{"formula": "HfNbC2", "sg": "P4/mmm", "xc": "GGA-PBEsol", "Debye temperature from elastic wave velocities [K]": 652.1}
{"formula": "Ba3WS6", "sg": "Fm-3m, #225", "xc": "GGA-PBE", "a-axis length [Å]": 10.54, "crystal density [g cm⁻³]": 4.466, "mean nearest-neighbour distance [Å]": 2.699, "minimum first-shell coordination distance d_min of W [Å]": 2.374, "longest center-to-vertex distance in the W coordination polyhedron [Å]": 2.374}
{"formula": "Zn5HgTe6", "sg": "P3m1, #156", "xc": "Stillinger-Weber (force field)", "C44 [GPa]": 16.57}
{"formula": "CuFeRh2F12", "sg": "P-1, #2", "xc": "r²SCAN", "maximum atom-resolved spin moment [μ_B]": 3.996}
{"formula": "hcp Re", "sg": "P6_3/mmc, #194", "xc": "LDA", "average volume per atom [Å^3/atom]": 14.3, "measured": "volume 14.71 Å³/atom (diffraction)"}
{"formula": "CdNi4O7", "sg": "C2/c, #15", "xc": "PBE+U", "magnetization M [μB per atom]": 0.00}
{"formula": "Nb2TiN3", "sg": "P2/m, #10", "xc": "PW91", "computed bandgap energy [eV]": 0.00}
{"formula": "Ge3Si3N8", "sg": "Pm, #6", "case": "-0.75% (100) biaxial strain", "xc": "GGA-PBEsol", "strain-induced change in total energy [meV/atom]": 1.627, "mean in-plane stress σ∥ (positive = tensile) [GPa]": -3.002}